| crystal | symmetry | system | method | V/N [A^3/atom] | expt. |
|---|---|---|---|---|---|
| TiAu4 | I4/m, #87 | - | DFT (LDA) | 16 | - |
| hexagonal diamond elemental silicon | - | - | DFT-PBEsol | 20 | Si (Fd-3m): volume = 20.02 Å³/atom (diffraction) |
| chalcopyrite AgInS2 | I-42d | +1% uniaxial strain along [100] | DFT-PBEsol | 24 | unstrained AgInS2 (I-42d): volume = 24.16 Å³/atom (diffraction) |
| MgSi | Pnma, #62 | - | PET-MAD-S 1.6 (machine-learned potential) | 19 | - |
| SrCuIn2Ge | I4mm | - | DFT (LDA) | 22 | - |
| KLaSn2O6 | Imm2, #44 | - | DFT-PBEsol | 13 | - |
| Ge3P4 | P-43m, #215 | - | DFT-PBEsol | 20 | - |
| ZrAgCu4 | F-43m, #216 | - | EAM (force field) | 14 | - |
| Nb6PtAl | Pm-3, #200 | - | DFT-r2SCAN | 17 | - |
| Pd5Pb7 | I4mm | - | HSE03 | 23 | - |
| TaNb2Au6Pb3 | Cmmm, #65 | - | DFT-PBEsol | 20 | - |
| HfIr | Cmmm, #65 | - | DFT-HSE06 | 17 | - |
| C4VMo7 | P3m1, #156 | - | DFT-r2SCAN | 12 | - |
| Au2AgZn | P4/mmm, #123 | pressurized to 16 GPa | HISS | 15 | - |
| KBaBi | F-43m, #216 | - | r2SCAN+D4 | 48 | - |
| ZrTiGe | P-62m, #189 | - | vdW-DF2 | 19 | - |